Computed values

| crystal | space group | case | theory | remark | volume [Å³/atom] | experimental value |
|---|---|---|---|---|---|---|
| Hg<sub>3</sub>MgS<sub>4</sub> | R3m, #160 | (0001) in-plane biaxial strain of +1.6% | MS0 | - | 26 | - |
| Co<sub>3</sub>Rh<sub>2</sub> | Fmmm, #69 | at 10 gigapascals | DFT-PBEsol | - | 12 | - |
| SrBi2O6 | P-31m | at 7.5 GPa | MACE-MPA-0 (machine-learned potential) | - | 15 | SrBi2O6 (P-31m) at ambient pressure: volume = 15.77 Å³/atom (diffraction) |
| SnCu<sub>5</sub>Ge | P4/mmm, #123 | - | DFT-r2SCAN | - | 14 | - |
| TaW3Mo4Ru4Pt4 | Immm | -4.5% biaxial strain in the (001) plane | DFT-PBEsol | - | 14 | - |
| In<sub>2</sub>F<sub>3</sub> | C2/m, #12 | (001) in-plane biaxial strain of +1.5% | DFT-PBEsol | - | 18 | - |
| CTe<sub>2</sub> | Pa-3, #205 | - | HSE06+D3 | doubtful: two programs disagree under rev-vdW-DF2 | 40 | - |
| Ba2ZnAl | Imm2 | - | DFT-HSE06 | - | 33 | - |